Computed values

formula & symmetry & method & calculated energy gap [eV] & expt. \\
\hline
Ba2ScOsO6 & Fm-3m & r²SCAN & 0.52 & - \\
Al2CaSi2 & I4/mmm, No. 139 & r²SCAN & 0.00 & Al2CaSi2 (Al2CaSi2 type, P-3m1): band gap = 0 eV (a metal, no gap) \\
C9H3N3 & C2/c, No. 15 & r²SCAN+rVV10 & 3.27 & - \\
Ag2NaKI4 & I222, No. 23 & HSE06 & 2.56 & - \\
LiSi2N3 & Cmc21, No. 36 & HSE06 & 6.50 & band gap = 6.4 eV (powder) \\
InTl2At3 & Immm, No. 71 & HSE06 & 1.56 & - \\
PdNa3Br6 & R-3, No. 148 & r²SCAN+rVV10 & 0.00 & - \\
V3CoO8 & P1, No. 1 & HSE06 & 2.20 & - \\
C12H15N3O7S & P21, No. 4 & HSE06 & 3.49 & - \\
CH2N6O2 & P-1, No. 2 & HSE06 & 4.65 & - \\
MoPb2KF8 & P2/m, No. 10 & HSE06 & 3.50 & - \\
MgAuBi & F-43m & HSE06 & 0.00 & - \\